Calculations on Na₂TaNbO₆ (space group R3) (-1% isotropic strain within the (0001) plane) with DFT (r2SCAN) yield a (0001) out-of-plane strain of 0.753 %.
With DFT (r2SCAN), we obtain for V₂NbN₃ (space group P6̄) (+1.5% isotropic strain within the (0001) plane) an E_strained − E_unstrained of 9.260 meV atom⁻¹ and a ⟨σ_∥⟩ (tension positive) of 9.924 GPa.
With optB86b-vdW, we obtain for a two-dimensional structure of WMoTe₄ a CBM depth below vacuum of 3.8 eV.
Calculations on δ′-Ti2N (space group I41/amd) (+1.6% biaxial strain in the (001) plane, other dimensions held) with PET-MAD-S 1.6 (machine-learned potential) yield an E_strained − E_unstrained of 9.091 meV atom⁻¹ and a ⟨σ_∥⟩ (tension positive) of 6.957 GPa.
With MACE-MPA-0 (machine-learned potential), we obtain for InGaZnO₄ (space group R3m) (+1% isotropic strain within the (0001) plane) a cell volume per atom of 12 Å³ per atom.
Calculations on Pb₂SnTiO₆ (space group P4mm) (+2.4% [110] uniaxial strain, lateral dimensions fixed) with PET-MAD-S 1.6 (machine-learned potential) yield an E_strained − E_unstrained of 5.424 meV atom⁻¹ and a σ (uniaxial, tension positive) of 5.250 GPa.
With DFT (PBE), we obtain for TaWS₂Se₂ (space group P3m1) (uniaxial strain ∥ [112̄0]: +1.5%) an electronic DOS in a window of about ±0.2 eV centered on the Fermi energy of 0.429 states/eV per atom.
With DFT (PBE), we obtain for Ag₃Zn₂ (space group R3̄m) a lattice parameter a of 2.911 angstrom, a lattice parameter c of 34.40 angstrom, a density of 8.968 g/cm^3 and an average nearest-neighbor distance ⟨d_NN⟩ of 2.798 angstrom.
With DFT (PBE), we obtain for Au2Na3Ag3Se4 (space group Cm) a formation energy per atom of -0.4 eV/atom.
Calculations on V₂Al₅ (space group P4/mbm) (-0.5% isotropic strain within the (001) plane) with PET-MAD-S 1.6 (machine-learned potential) yield a cell volume per atom of 15 Å³ per atom.
Calculations on NiMn₂SnO₆ (space group R3) (-1.5% isotropic strain within the (0001) plane) with DFT (PBE) yield a (0001) out-of-plane strain of 1.650 %.
With PET-OMat-S (machine-learned potential), we obtain for VO₂ (space group I4₁/amd) a cell volume per atom of 11 Å³ per atom. Measurements on VO2 (P21/c) find a volume of 9.79 Å³/atom (diffraction).
With DFT (PBE), we obtain for HgCaOSe (space group P3m1) (remark: doubtful: the gap is so narrow that the bands may be inverted) an average electron effective mass of 0.09 m_e.
With DFT-LDA, we obtain for Mo₃CrS₄Se₄ (space group P3m1) (remark: doubtful: it includes the strain energy of another functional's geometry) a formation energy per atom of -0.8 eV/atom.
With SCAN, we obtain for ZrTiN₂ (space group P6̄m2) (+1.5% isotropic strain within the (0001) plane) a cell volume per atom of 11 Å³ per atom.
Calculations on Ga₅NP₃As (space group Imm2) with DFT (PBEsol) yield an incompressibility of 92 GPa.